DFT results

hexagonal ScTi6V (P-6m2) by DFT-PBEsol -> volume 16.9 A^3/atom
SnPtS4, 2D sheet by DFT-PBEsol -> CBM depth below vacuum 4.89 eV
2H-Si0.5Ge0.5, (0001)-plane biaxial strain: +3.6% by DFT-r2SCAN (remark: without LO-TO splitting) -> ω_max(Γ) 402 cm^-1; vs measured: Si0.5Ge0.5 (diamond-type random alloy, Fd-3m): highest zone-centre phonon 490 cm⁻¹ (film, 300 K, Raman scattering)
half-Heusler LiInGe by DFT-r2SCAN -> volume 21.1 A^3/atom
trigonal Co2NiAg (P3m1), +0.5% uniaxial deformation along [0001] by DFT-PBEsol -> average DOS within approximately ±0.2 eV of the Fermi level 1.076 states/eV per atom, spin polarization ratio near the Fermi energy -69.45 %, max. atomic spin moment m_s 1.679 μ_B, energy difference ΔE with respect to the unstrained lattice 0.226 meV/atom, longitudinal stress in uniaxial tension (+) or compression (−) 1.244 GPa
monoclinic SiO2 (C2/c) by revPBE+D3(BJ) (remark: doubtful) -> directional harmonic mean hole mass ⟨1/m_h*⟩⁻¹ 2.381 mₑ
monoclinic Ge9Sn2Si (Cm), +1.5% uniaxial deformation along [001], cell otherwise fixed by PBE+D3(BJ) -> average DOS within approximately ±0.4 eV of the Fermi level 0.049 states/eV per atom
rhombohedral ordered Zn0.5Hg0.5Se0.5Te0.5 (R3m) by mBJ -> computed minimum direct band gap 0.484 eV
rhombohedral InGaO3 (R3c), +1.6% uniaxial deformation along [11-20] by DFT-r2SCAN -> volume 11.1 A^3/atom; vs measured: unstrained InGaO3 (P63/mmc): volume 11.42 Å³/atom (diffraction)
monoclinic Mg2N2O7 (C2/m) by DFT-r2SCAN -> computed minimum direct band gap 0.793 eV
cubic Mn4N (P-43m) by DFT (LDA) -> ΔH_f 0.04 eV atom⁻¹; vs measured: Mn4N (Pm-3m): formation enthalpy -30.3 kcal/mol (298 K)
tetragonal CaCdF4 (P4/mmm), (100)-plane biaxial strain: -0.8% by PET-OMAD-S+D3(BJ) (machine-learned potential) -> volume 12.8 A^3/atom